First-principles data

compound & space group & case & experiment & theory & remark & result \\
\hline
rock salt rubidium iodide & No. 225 & - & C44 2.9 GPa (rocksalt, low-temperature limit) & AM05 & - & elastic constant C33 20.4 GPa; elastic constant C44 3.1 GPa; elastic constant C66 3.1 GPa \\
pyrope garnet Mg3Al2Si3O12 & - & - & formation enthalpy -6298 kJ/mol (pyrope, 298 K) & PBE+D3 & - & heat of formation -2.91 eV atom⁻¹ \\
Tl2SnS3 & No. 12 & on the r2SCAN+rVV10 structure & band gap 1.44 eV (monoclinic) & r²SCAN0 & - & calculated direct band gap 2.33 eV \\
cerium hexaboride & No. 221 & - & formation enthalpy -351.6 kJ/mol (298 K) & vdW-DF3-opt2 & - & heat of formation -0.52 eV atom⁻¹ \\
calcite-type gallium orthoborate & - & - & a = 4.571, c = 14.192 Å (single crystal, 293 K, single-crystal X-ray diffraction) & HSE06 & - & cell length a 4.571 angstrom; cell length c 14.255 angstrom \\
zinc blende indium monophosphide & No. 216 & - & shear modulus 34.3 GPa (isotropic average of measured elastic constants), Young's modulus 92 GPa (zincblende, single crystal, 300 K, any direction within (111) plane, derived from measured elastic constants, ultrasound velocity), Poisson's ratio 0.369 (zincblende, 300 K, stress and strain within {111} plane; derived from measured elastic constants, ultrasonic wave velocity), C11 101.1 GPa (298 K), C12 56.1 GPa (298 K) & rVV10 & - & G_iso 29.5 GPa; isotropic modulus of elasticity E 75.9 GPa; polycrystalline Poisson's ratio ν 0.285; elastic constant C11 84.4 GPa; elastic constant C12 46.0 GPa; elastic constant C13 46.0 GPa \\
L21 Pd2HfIn & - & - & - & r²SCAN & - & magnetic moment 0.00 μ_B/atom \\
fcc aluminium & - & - & volume 16.41 Å³/atom (diffraction) & r²SCAN0 & - & cell volume per atom 15.8 Å3/atom \\
NaAsS2 & No. 14 & - & volume 23.00 Å³/atom (diffraction) & vdW-DF-cx & - & cell volume per atom 22.8 Å3/atom \\
LiSn2As2 & R-3m & - & - & r²SCAN0 & - & heat of formation -0.27 eV atom⁻¹ \\
chalcopyrite TlCuSe2 & - & - & a = 5.844, c = 11.65 Å (chalcopyrite, L.T., 298 K) & rVV10 & - & cell length a 6.001 angstrom; cell length c 12.075 angstrom \\
pyrochlore yttrium dititanate & No. 227 & - & C11 329.5 GPa (single crystal, resonant ultrasound spectroscopy) & PBE & - & G_iso 99.4 GPa; isotropic modulus of elasticity E 253 GPa; polycrystalline Poisson's ratio ν 0.273; elastic constant C11 332 GPa; elastic constant C12 112 GPa; elastic constant C13 112 GPa \\
Mn4Nb2O9 & P-3c1 & on the r2SCAN structure & - & HSE06 & on the structure from r²SCAN & high-frequency dielectric constant 4.73 \\
CsCl-type caesium auride & - & - & a = 4.258 Å (single crystal, single-crystal structure refinement) & PBE & - & cell length a 4.373 angstrom \\
cubic RbBH4 & F-43m & - & RbBH4 (Fm-3m): formation enthalpy -246 kJ/mol (298 K) & revTPSS & - & heat of formation -0.41 eV atom⁻¹ \\
delafossite silver indium oxide & - & on the r2SCAN structure & smallest direct gap 3.0 eV (3-layer polytype, powder, diffuse reflectance) & evGW0 & - & calculated direct band gap 2.92 eV \\
spinel cadmium selenochromite & - & - & a = 10.755 Å (spinel) & revPBE+D3 & D3 may have made this false & cell length a 10.637 angstrom \\
chromium(III) oxide chloride & No. 59 & - & - & BEEF-vdW & - & magnetic moment 1.00 μ_B/atom \\
gahnite (zinc aluminate) & - & - & - & PBE & the highest polar mode's & zone-center TO phonon frequency 622 cm^-1 \\
rock salt barium monoselenide & - & - & formation enthalpy -89 kcal/mol (298.15 K) & r²SCANh & - & heat of formation -2.44 eV atom⁻¹ \\
K2EuGeSe5 & No. 14 & - & - & PBEsol & in its own antiferromagnetic order & magnetic moment 0.00 μ_B/atom \\
CuCrO2 & R-3m & - & C11 242 GPa (experimental value quoted from Aktas et al.) & HSE06 & - & G_iso 61.1 GPa; isotropic modulus of elasticity E 164 GPa; polycrystalline Poisson's ratio ν 0.341; elastic constant C11 252 GPa; elastic constant C12 79.0 GPa; elastic constant C13 125 GPa \\
orthorhombic germanium(II) sulfide & - & - & formation enthalpy -17 kcal/mol (298 K) & r²SCANh & - & heat of formation -0.25 eV atom⁻¹ \\
YAG (yttrium aluminium garnet) & No. 230 & - & - & r²SCAN & the highest of several & LO(Γ) frequency 856 cm^-1 \\
LaCoGe3 & No. 107 & - & - & PBEsol & - & spin moment at the Co site 0.00 μ_B \\
α-caesium lead chloride & - & - & - & r²SCAN & - & calculated band gap 2.47 eV \\
rock-salt SrTe & Fm-3m & - & - & revPBE+D3 & - & heat of formation -1.76 eV atom⁻¹ \\
AgAuTe4 & No. 13 & - & - & revTPSS & - & G_iso 20.3 GPa; isotropic modulus of elasticity E 51.2 GPa; polycrystalline Poisson's ratio ν 0.258; elastic constant C11 59.8 GPa; elastic constant C12 29.0 GPa; elastic constant C13 20.7 GPa \\
NaCl-type potassium iodide & - & - & band gap 6.2 eV (rocksalt) & revPBE+D3 & - & calculated direct band gap 4.25 eV \\
chalcopyrite silver gallium disulfide & No. 122 & - & Debye temperature 255 K (T → 0 K) & PBE & - & longitudinal sound velocity 4.43 km/s; transverse elastic wave velocity 2.16 km/s; Θ_D 255 K \\
VCo3 & No. 194 & - & a = 5.032, c = 12.27 Å (diffraction) & OFR2 & - & cell length a 4.914 angstrom; cell length c 11.979 angstrom \\
NbI5 & P-1 & on the r2SCAN+rVV10 structure & - & G0W0 from r²SCAN & - & calculated direct band gap 1.64 eV \\